Compound  Symmetry  Case  observed  Theory  Remark  Result
NbRhO₄  -  (001) thin film, thickness ≈ 13 Å, indices referred to the ordered cell, Se substituted for the outermost O  -  HISS+SOC  -  theoretical smallest direct gap 1.490 eV
Ni3Te2Se4  C2/m  (010) surface, 3.7 Å film  -  r2SCAN+rVV10  -  density of states within about 0.2 eV of the Fermi level 0.722 states/eV per atom
tetragonal TaZrC₂ (001) surface  P4/nmm  9.1 Å thick film  -  DFT-HSE06  -  theoretical band gap 0.00 eV
tetragonal GaRu₂W (110) surface  P4/mmm  6.3 Å thick film  -  DFT-PBEsol  -  surface energy 2.50 J/m²
Ga4Al2N5As  P3m1  O substituting for N (site 5 of 5), 1 in 15  -  DFT-HSE06  -  density of states within about 0.4 eV of the Fermi level 0.115 states/eV per atom
monoclinic ZnMgSi₂O₆ (001) surface  C2/c  9.9 Å thick film  -  DFT-r2SCAN  -  electron affinity 3.74 eV
monoclinic Zr₂C  C2/m  S substituting for C (S(C)), site fraction 1/12  -  SevenNet-l3i5 (machine-learned potential)  -  substitution energy -1.07 eV
La2CoAlO6  R-3  (11-20) surface, 8.0 Å film  -  DFT-r2SCAN  -  electron affinity 4.46 eV
cubic antiperovskite Ca₃SiO  -  -  Ca3SiO (Pnma): band gap = 0.87 eV (powder, diffuse reflectance)  BEEF-vdW  doubtful: the gap is so narrow that the bands may be crossed or inverted  theoretical band gap 0.06 eV
Li2TiN2  P-3m1  (11-20) surface, 7.6 Å film  -  HSE12s  -  ionization potential 4.32 eV
orthorhombic GaRhYCa (010) surface  Amm2  8.1 Å thick film  -  DFT-PBEsol  -  density of states within about 0.2 eV of the Fermi level 0.623 states/eV per atom
ZrSn3Te4S4  P2/m  -  -  HLE17  -  theoretical band gap 0.00 eV
tetragonal ZnBeGe₂As₄ (100) surface  I4̄  13.8 Å thick film  -  DFT-PBEsol  -  theoretical band gap 0.73 eV
Y2RuFeSi2  P-4m2  Pb substituting for Si, 1 in 8  -  DFT-HSE06  -  density of states within about 0.4 eV of the Fermi level 0.475 states/eV per atom
monoclinic Ca₄SrS₅ (110) surface  C2/m  11.4 Å thick film  -  WC  -  theoretical smallest direct gap 2.188 eV
2H-NbS₂  -  P substituting for S (P(S)), 25% P doping  -  r2SCAN+D3(BJ)  -  density of states within about 0.4 eV of the Fermi level 0.483 states/eV per atom
cubic FeYF₆ (001) surface  Fm3̄m  4.1 Å thick film  -  DFT-PBEsol  -  net moment 0.62 μB per atom
trigonal Sc₂Se  P3̄m1  -  -  v2-sregTM  -  density of states within about 0.4 eV of the Fermi level 1.120 states/eV per atom
β-FeLiPO₄  -  Ga substituting for Fe (Ga(Fe)), site fraction 1/4  -  DFT-r2SCAN  -  net spin moment of the cell 11 μB; largest spin moment on one atom 3.434 μB
monoclinic Rh₃W  C2/m  neutral Rh vacancy (V(Rh)) (site 2 of 3), 32-atom supercell  -  DFT-r2SCAN  -  density of states within about 0.4 eV of the Fermi level 0.708 states/eV per atom
orthorhombic Ga₄Cu₂YCa (110) surface  Amm2  8.9 Å thick film  -  DFT-r2SCAN  -  surface energy 1.31 J/m²
orthorhombic Al₂Cu₂NbTa  Amm2  neutral Cu antisite on the Al site (Cu(Al)) (next to 2 Al, 4 Cu, 3 Nb and 3 Ta), 36-atom supercell  -  DFT-r2SCAN  -  density of states within about 0.4 eV of the Fermi level 0.701 states/eV per atom
SnZrS₄  -  Bi substituting for Sn (Bi(Sn)) in a sheet, site fraction 1/6  -  DFT-PBEsol  -  theoretical widest gap near the Fermi level 0.576 eV; theoretical gap between filled and empty levels 0.000 eV
hexagonal SiO₂  P6₃22  Sb substituting for Si (Sb(Si)), site fraction 1/12  -  DFT-PBEsol  -  substitution energy 6.49 eV